Calculated properties

Crystal; Symmetry; Case; lab value; Method; Result
K2AlHTe2; Ibam; -; -; r²SCAN+rVV10; "mass density 2.82 g/cc; energy above the lowest-energy combination of other phases 205 meV per atom; crystal binding energy relative to isolated atoms 2.83 eV per atom"
RuSi4P4; P1; -; optical gap 1.9 eV (at an unstated temperature, by diffuse reflectance); HSE06 hybrid DFT; theoretical E_g 2.24 eV
Ba2Bi; R-3m; non-spin-polarized; -; r²SCAN+rVV10; "mass density 4.34 g/cc; crystal binding energy relative to isolated atoms 3.16 eV per atom; DOS at the Fermi level 0.697 per eV per atom"
RbBe2F5; P321; -; -; r2SCAN meta-GGA; total (electronic + ionic) dielectric constant 4.6
HgCo2O4; Fd-3m; -; -; r²SCAN+U; "mass density 8.50 g/cc; energy above the lowest-energy combination of other phases 54 meV per atom"
LiNbAl2; I4/mmm; -; -; r2SCAN meta-GGA; "largest atomic magnetic moment 0.97 Bohr magnetons; spontaneous magnetization 0.28 T; magnitude of the spin polarization at the Fermi level 9 %; energetic preference for ferromagnetism over the lowest-lying alternative ordering 39 meV per magnetic atom"
TaNiH3; Cmcm; -; -; r2SCAN meta-GGA; net magnetic moment μ 0.00 Bohr magnetons per atom
Zn(CN)(NH2); Pmc21; -; -; r²SCAN+rVV10; net magnetic moment μ 0.00 Bohr magnetons per atom
K2PbF6; P-31c; -; -; DFT (PBEsol); formation energy -2.40 eV per atom
MgZn2-type Na2Ba; -; -; volume 47.33 Å³/atom (diffraction); PBEsol, at 300 K with vibrations; PBEsol volume at 300 K including vibrational effects 45.31 Å3/atom
Ta2B; I4/mcm; -; -; r2SCAN meta-GGA; "photon-energy span of the hyperbolic band 0.00 eV; C* value in CIELAB colour space 2; L* 76; redness (a*) 1; b* (yellowness/blueness) -1; lowest of the three principal plasma energies 3.71 eV"
zinc-blende BN; -; -; formation enthalpy -266.8 kJ/mol, or -1.383 eV/atom (cubic (c-BN), 298 K, fluorine combustion calorimetry); HSE06 hybrid DFT; formation energy -1.29 eV per atom
Cu2AgAu7AlO2; P3m1; -; -; r²SCAN+rVV10; "mass density 14.68 g/cc; energy above the lowest-energy combination of other phases 42 meV per atom; crystal binding energy relative to isolated atoms 4.36 eV per atom; DOS at the Fermi level 0.21 per eV per atom"
Ga2GeSi3P2; R3m; -; -; r2SCAN meta-GGA; "mass density 3.63 g/cc; crystal binding energy relative to isolated atoms 4.03 eV per atom"
Ba2NbO4; I4/mmm; -; -; r²SCAN+rVV10; cell volume per atom 15.9 Å3/atom
α-GeTe; R3m; -; density 6.14 g/cm³; r²SCAN+D4; mass density 5.94 g/cc